DFT results

formula  space group  system  functional  remark  result  experimental value
rock-salt TiC  Fm-3m  -  PBE  -  cell volume per atom 10 Å³ per atom  volume = 10.13 Å³/atom (diffraction)
triclinic CuMnO2  P-1  pressurized to 3 GPa  PBE  doubtful  harmonic average of the effective mass of holes over crystal directions 3.460 m_e  -